crystal	symmetry	system	method	remark	result	measured
Sc4Ni5Si	P4/m	-	r²SCAN	-	volume 14.6 Å³/atom	-
Y3MnAl4O12	#73	-	r2SCAN+U	-	volume 11.1 Å³/atom	-
perovskite calcium titanium trioxide	#62	-	HSE	-	calculated band gap 3.92 eV	band gap 3.5 eV (orthorhombic perovskite)
Ba2CeN2	#166	-	r2SCAN+U	-	volume 26.4 Å³/atom	-
TiZnGa2(101) slab	#123	-	r²SCAN	-	work function 4.10 eV	-
CsPt3Ga4	P4/mmm	(001) surface, another cut	r2SCAN+rVV10	-	surface energy 0.64 J/m2	-
Rb2CaO2	#122	-	HSE	-	calculated band gap 3.66 eV	-
Li2Mg5Ga4Te12	#7	-	the study of doping limits (r2SCAN, against HSE06's band edges)	-	n-type doping limit below the conduction-band bottom 0.91 eV; p-type doping limit above the valence-band top 0.83 eV; lower doping limit 0.83 eV	-
KFeGe3O8	#2	neutral O vacancy defect	r2SCAN+U	-	change of the net moment by a vacancy 0.00 μB	-
Rh15Ir(BO3)16	#148	-	r2SCAN, without spin-orbit coupling, averaged at 300 K, over all directions	or more	mean hole mass 50.00 mₑ	-
Tl4Ta3WO12	R-3m	-	r2SCAN+rVV10	-	density 9.67 g/cm³; energy above competing phases -7 meV/atom; cohesive energy 6.19 eV/atom; states at Fermi level 0.08 per eV per atom	-
Hf3GeO8	#215	-	r²SCAN	-	volume 10.6 Å³/atom	-
AgReO4	I41/a	-	r²SCAN	-	energy of formation -1.41 eV/atom	formation enthalpy -736.4 kJ/mol
β-TeO2	Pbca	-	HSE	-	calculated least direct gap 3.29 eV	optical gap 3.7 eV (optical absorption)
Ba3AlAs3	#64	-	HSE	-	calculated least direct gap 1.30 eV; calculated band gap with spin-orbit coupling 1.21 eV	-
Y3Pd5	Cmcm	(001) surface	r²SCAN	-	surface energy 1.25 J/m2	-